Simulation summary

formula  symmetry  system  method  volume [Å3/atom]  measured
rhombohedral Cd4MgSe2Te3  R3m  pressurized to 2 GPa  PBEsol  30  -
CaNiRuSi2  I-4m2  -  r2SCAN  16  -
ScCuS2  P-421m  -  r2SCAN  18  ScCuS2 (P3m1): volume = 18.40 Å³/atom (diffraction)
monoclinic AgCdCuGeS2Se2  C2  -  HSE06  23  -